{"formula": "Zr3HfS8", "sg": "Pm, #6", "xc": "LDA", "theoretical energy band gap [eV]": 0.85}
{"formula": "NbWMo3", "sg": "Fmm2", "case": "-1% biaxial strain in the (001) plane", "xc": "MACE-MPA-0 (machine-learned potential)", "elastic strain energy [meV/atom]": 4.596, "mean in-plane normal stress in the tension-positive convention [GPa]": -4.636}
{"formula": "MnBaO3", "sg": "R3m, #160", "case": "+4.5% biaxial strain in the (0001) plane, other dimensions held", "experiment": "unstrained MnBaO3 (hexagonal, P63/mmc): ordered moment = 3 μB (for Mn, 1.8 K)", "xc": "mBJ", "highest spin magnetic moment among all atomic sites [μB]": 2.560}
{"formula": "B2NP", "sg": "P-6m2, #187", "xc": "PBE+D3(BJ)", "Hill shear modulus [GPa]": 43.45, "Young's modulus (Voigt–Reuss–Hill average) [GPa]": 112.2, "C11 [GPa]": 443.0, "C12 [GPa]": 233.2, "C13 [GPa]": -3.08, "C33 [GPa]": 29.69}
{"formula": "La3Ti2FeO9", "sg": "P4/mmm", "case": "at 16 GPa", "xc": "LDA", "volume [Å³/atom]": 10.6}
{"formula": "SiO2", "sg": "P6222", "case": "+2% biaxial strain in the (11-20) plane, other dimensions held", "xc": "non-SCC DFTB (tight binding)", "elastic strain energy [meV/atom]": 10.81, "mean in-plane normal stress in the tension-positive convention [GPa]": 6.431}
{"formula": "NbZrCN", "sg": "P4/mmm, #123", "case": "-1.5% uniaxial strain along [001], other dimensions held", "xc": "r2SCAN", "minimum optical phonon frequency ω_min at the Γ point (imaginary modes negative) [1/cm]": 200.7}
{"formula": "GdNaO2", "sg": "I41/amd, #141", "case": "+3% biaxial strain in the (001) plane", "xc": "PBE", "minimum optical phonon frequency ω_min at the Γ point (imaginary modes negative) [1/cm]": 91.64}
{"formula": "NiIrRu2Si8", "sg": "R3m, #160", "case": "at 10 GPa", "xc": "PET-OMAD-S (machine-learned potential)", "volume [Å³/atom]": 13.7}
{"formula": "LiNbO3-type TiNiO3", "experiment": "TiNiO3 (R-3): volume = 10.08 Å³/atom (diffraction)", "xc": "PBE", "volume [Å³/atom]": 10.2}
{"formula": "SC16 GaAs", "sg": "Pa-3", "case": "+3% biaxial strain in the (111) plane, other dimensions held", "xc": "LDA", "elastic strain energy [meV/atom]": 18.94, "mean in-plane normal stress in the tension-positive convention [GPa]": 4.630}
{"formula": "TiSiO4", "sg": "F-43m", "case": "started as F-43m", "xc": "PBEsol", "formation energy from the elements [eV per atom]": -2.96}
{"formula": "Ta4Ti3C7", "sg": "Cm", "case": "-1% biaxial strain in the (001) plane", "xc": "PBEsol", "volume [Å³/atom]": 10.4}
{"formula": "CaCdF4", "sg": "R-3m", "case": "+2.25% biaxial strain in the (10-10) plane, other dimensions held", "xc": "GLLB-SC", "effective mass of electrons [m_0]": 0.73}
{"formula": "GeSc2Se2Te2", "sg": "Imm2, #44", "case": "at 2 GPa", "xc": "r2SCAN", "theoretical energy band gap [eV]": 0.24}
{"formula": "GeO", "case": "isolated sheet", "xc": "PBEsol", "remark": "doubtful", "hole effective mass (harmonic mean over directions) [m_0]": 1.762}
{"formula": "Cd6S2SeTe3", "sg": "Cm, #8", "case": "+2% biaxial strain in the (001) plane, other dimensions held", "xc": "LDA", "average nearest-neighbor distance [Å]": 2.627, "shortest S–neighbor distance in the first coordination shell [Å]": 2.526, "longest S bond length in the first coordination shell [Å]": 2.591}
{"formula": "Cu2CdMgO4", "sg": "Pm, #6", "case": "Pm order with 62% unlike pairs", "xc": "WC", "remark": "doubtful: it includes the strain energy of another functional's geometry", "energy measured from that of the Pm ordering with an unlike-pair fraction of 46% [meV/atom]": 2.727}
{"formula": "ZnK6Te4", "sg": "P63mc, #186", "xc": "PBE", "C13 [GPa]": 10.45, "C33 [GPa]": 19.39, "C44 [GPa]": 7.84, "polycrystalline Poisson's ratio ν (Hill average)": 0.286, "polycrystalline longitudinal sound velocity [km/s]": 2.896, "polycrystalline shear wave velocity [km/s]": 1.584}
{"formula": "HfGe2SiO8", "sg": "Pm, #6", "xc": "MACE-MPA-0 (machine-learned potential)", "Hill shear modulus [GPa]": 129.2, "Young's modulus (Voigt–Reuss–Hill average) [GPa]": 323.3}
{"formula": "SiGeO4", "sg": "Cmmm, #65", "xc": "MACE-MPA-0 (machine-learned potential)", "minimum optical phonon frequency ω_min at the Γ point (imaginary modes negative) [1/cm]": 192.3}
{"formula": "zinc blende AlP", "sg": "F-43m, #216", "experiment": "band gap = 2.45 eV (zincblende, 298 K, indirect)", "xc": "TPSS", "theoretical energy band gap [eV]": 1.68}
{"formula": "GaBS2", "sg": "P-6m2, #187", "case": "-2.4% biaxial strain in the (0001) plane", "xc": "rev-vdW-DF2", "lattice strain Δd/d_0 of the (0001) planes [%]": 0.773}
{"formula": "Al2InP3", "sg": "P3m1, #156", "case": "on the lattice of InAl2As3", "xc": "GW (G₀W₀@PBE)", "theoretical lowest direct band-gap energy E_dir [eV]": 1.915}